## U2Ru5B4 (Pbam)
DFT-r2SCAN results
remark: the magnetic order is undecided
maximum atomic magnetic moment μ_max: 1.69 μB
saturation magnetisation μ_0M_s: 0.32 T
abs((N_↑ − N_↓)/(N_↑ + N_↓)) at E_F: 45 %

## AgSe2Cl6 (#2)
r²SCAN+rVV10 results
maximum atomic magnetic moment μ_max: 0.23 μB
saturation magnetisation μ_0M_s: 0.00 T
energy by which FM order is favored over the best competing order: -20 meV per magnetic atom

## Zn3FeInO6 (#160)
r²SCAN+U results
maximum atomic magnetic moment μ_max: 3.79 μB
saturation magnetisation μ_0M_s: 0.00 T
energy by which FM order is favored over the best competing order: -210 meV per magnetic atom

## BaSrCrRuO6 (#216)
DFT-PBE results
maximum atomic magnetic moment μ_max: 1.89 μB
saturation magnetisation μ_0M_s: 0.00 T

## Cs3Cu2(ClO4)Cl6 (#8)
DFT-r2SCAN results
remark: the magnetic order is undecided
maximum atomic magnetic moment μ_max: 0.59 μB
saturation magnetisation μ_0M_s: 0.06 T
energy by which FM order is favored over the best competing order: 0.0 meV per magnetic atom

## SrRhO3 (#74)
DFT-r2SCAN results
maximum atomic magnetic moment μ_max: 0.51 μB
saturation magnetisation μ_0M_s: 0.19 T
abs((N_↑ − N_↓)/(N_↑ + N_↓)) at E_F: 100 %
energy by which FM order is favored over the best competing order: 28 meV per magnetic atom

## LaMnGe3 (P63/mmc)
DFT-PBE results
maximum atomic magnetic moment μ_max: 2.30 μB
saturation magnetisation μ_0M_s: 0.24 T
abs((N_↑ − N_↓)/(N_↑ + N_↓)) at E_F: 10 %
energy by which FM order is favored over the best competing order: 19 meV per magnetic atom

## BaAg3(PO4)2 (P-1)
DFT-r2SCAN results
remark: the magnetic order is undecided
maximum atomic magnetic moment μ_max: 0.44 μB
saturation magnetisation μ_0M_s: 0.00 T
energy by which FM order is favored over the best competing order: -1 meV per magnetic atom

## SrCaSb (#62)
r²SCAN+rVV10 results
maximum atomic magnetic moment μ_max: 0.20 μB
saturation magnetisation μ_0M_s: 0.12 T
abs((N_↑ − N_↓)/(N_↑ + N_↓)) at E_F: 97 %
energy by which FM order is favored over the best competing order: 5 meV per magnetic atom

## Co7Ni (#229)
DFT-r2SCAN results
maximum atomic magnetic moment μ_max: 2.08 μB
saturation magnetisation μ_0M_s: 1.89 T
abs((N_↑ − N_↓)/(N_↑ + N_↓)) at E_F: 67 %
energy by which FM order is favored over the best competing order: 163 meV per magnetic atom

## Fe8Ge3O16 (P1)
r²SCAN+U results
maximum atomic magnetic moment μ_max: 3.92 μB
saturation magnetisation μ_0M_s: 0.00 T
energy by which FM order is favored over the best competing order: -88 meV per magnetic atom

## ZnMn3O4 (#4)
DFT-r2SCAN results
maximum atomic magnetic moment μ_max: 3.94 μB
saturation magnetisation μ_0M_s: 0.00 T
energy by which FM order is favored over the best competing order: -162 meV per magnetic atom

## CoMnN2 (#115)
DFT-r2SCAN results
maximum atomic magnetic moment μ_max: 2.23 μB
saturation magnetisation μ_0M_s: 0.01 T
abs((N_↑ − N_↓)/(N_↑ + N_↓)) at E_F: 67 %

## Mn2RhAu (#139)
DFT-r2SCAN results
maximum atomic magnetic moment μ_max: 4.05 μB
saturation magnetisation μ_0M_s: 0.00 T
abs((N_↑ − N_↓)/(N_↑ + N_↓)) at E_F: 0.0 %
energy by which FM order is favored over the best competing order: -172 meV per magnetic atom

## cubic perovskite TlCrF3
DFT-r2SCAN results
maximum atomic magnetic moment μ_max: 3.26 μB
saturation magnetisation μ_0M_s: 0.63 T
abs((N_↑ − N_↓)/(N_↑ + N_↓)) at E_F: 100 %
energy by which FM order is favored over the best competing order: 36 meV per magnetic atom

## MgOs2O6 (#14)
DFT-r2SCAN results
maximum atomic magnetic moment μ_max: 0.43 μB
saturation magnetisation μ_0M_s: 0.00 T
abs((N_↑ − N_↓)/(N_↑ + N_↓)) at E_F: 0.0 %
energy by which FM order is favored over the best competing order: -21 meV per magnetic atom

## Sm2ReMnB4 (#11)
DFT-r2SCAN results
remark: 4f moments left out
maximum atomic magnetic moment μ_max: 3.11 μB
saturation magnetisation μ_0M_s: 0.00 T
abs((N_↑ − N_↓)/(N_↑ + N_↓)) at E_F: 0.0 %
energy by which FM order is favored over the best competing order: -18.7 meV per magnetic atom

## LaZrSn (#139)
DFT-PBE results
maximum atomic magnetic moment μ_max: 0.24 μB
saturation magnetisation μ_0M_s: 0.13 T
abs((N_↑ − N_↓)/(N_↑ + N_↓)) at E_F: 0.0 %
energy by which FM order is favored over the best competing order: 20 meV per magnetic atom

## TiMnIrPt (#216)
r²SCAN+rVV10 results
maximum atomic magnetic moment μ_max: 4.01 μB
saturation magnetisation μ_0M_s: 1.00 T
abs((N_↑ − N_↓)/(N_↑ + N_↓)) at E_F: 15 %
energy by which FM order is favored over the best competing order: 15.2 meV per magnetic atom

## Ar2FeScF6 (#225)
r²SCAN+U results
maximum atomic magnetic moment μ_max: 4.16 μB
saturation magnetisation μ_0M_s: 0.00 T
energy by which FM order is favored over the best competing order: -2 meV per magnetic atom

## NpBC (#63)
DFT-r2SCAN results
maximum atomic magnetic moment μ_max: 2.68 μB
saturation magnetisation μ_0M_s: 0.00 T
abs((N_↑ − N_↓)/(N_↑ + N_↓)) at E_F: 0.0 %
energy by which FM order is favored over the best competing order: -65 meV per magnetic atom

## MnPtF6 (#225)
DFT-r2SCAN results
maximum atomic magnetic moment μ_max: 3.96 μB
saturation magnetisation μ_0M_s: 0.00 T
energy by which FM order is favored over the best competing order: -37 meV per magnetic atom

## Gd3CoRh2Sn3 (P-62m)
DFT-r2SCAN results
maximum atomic magnetic moment μ_max: 7.09 μB
saturation magnetisation μ_0M_s: 1.38 T
abs((N_↑ − N_↓)/(N_↑ + N_↓)) at E_F: 7 %
energy by which FM order is favored over the best competing order: 5 meV per magnetic atom

## EuCu2Si2 (#139)
DFT-r2SCAN results
maximum atomic magnetic moment μ_max: 6.66 μB
saturation magnetisation μ_0M_s: 0.00 T
abs((N_↑ − N_↓)/(N_↑ + N_↓)) at E_F: 0.0 %
energy by which FM order is favored over the best competing order: -14 meV per magnetic atom

## iron thiochromite (#12)
DFT-PBE results
maximum atomic magnetic moment μ_max: 2.08 μB
saturation magnetisation μ_0M_s: 0.00 T
abs((N_↑ − N_↓)/(N_↑ + N_↓)) at E_F: 0.0 %
energy by which FM order is favored over the best competing order: -161 meV per magnetic atom
observed: FeCr2S4 (Fd-3m): ordered moment = 4.2 μB (powder, for Fe, neutron diffraction); FeCr2S4 (normal spinel, Fd-3m): saturation moment per atom = 0.2686 μB (single crystal, 4.2 K, SQUID magnetometry)

## Co2PtBe2 (#139)
DFT-r2SCAN results
remark: the magnetic order is undecided
maximum atomic magnetic moment μ_max: 1.76 μB
saturation magnetisation μ_0M_s: 0.70 T
abs((N_↑ − N_↓)/(N_↑ + N_↓)) at E_F: 68 %
energy by which FM order is favored over the best competing order: 2.7 meV per magnetic atom

## MnVO4 (#74)
r²SCAN+U results
maximum atomic magnetic moment μ_max: 3.30 μB
saturation magnetisation μ_0M_s: 0.00 T
energy by which FM order is favored over the best competing order: -4.3 meV per magnetic atom

## MnFe2Co (#225)
DFT-PBE results
maximum atomic magnetic moment μ_max: 2.39 μB
saturation magnetisation μ_0M_s: 2.03 T
abs((N_↑ − N_↓)/(N_↑ + N_↓)) at E_F: 53 %
energy by which FM order is favored over the best competing order: 75 meV per magnetic atom

## NaMnAs (#129)
r²SCANh results
maximum atomic magnetic moment μ_max: 4.17 μB
saturation magnetisation μ_0M_s: 0.00 T
energy by which FM order is favored over the best competing order: -382 meV per magnetic atom
observed: ordered moment = 4 μB (tetragonal Cu2Sb-type, powder, for Mn, neutron diffraction)

## Rh2FeAl (#225)
DFT-r2SCAN results
maximum atomic magnetic moment μ_max: 3.44 μB
saturation magnetisation μ_0M_s: 0.99 T
abs((N_↑ − N_↓)/(N_↑ + N_↓)) at E_F: 77 %
energy by which FM order is favored over the best competing order: 39 meV per magnetic atom

## VWN2 (R3m)
DFT-r2SCAN results
maximum atomic magnetic moment μ_max: 1.73 μB
saturation magnetisation μ_0M_s: 0.00 T
abs((N_↑ − N_↓)/(N_↑ + N_↓)) at E_F: 0.0 %
energy by which FM order is favored over the best competing order: -353.9 meV per magnetic atom

## KTlFe2O4 (#148)
DFT-r2SCAN results
maximum atomic magnetic moment μ_max: 3.48 μB
saturation magnetisation μ_0M_s: 0.00 T
energy by which FM order is favored over the best competing order: -461 meV per magnetic atom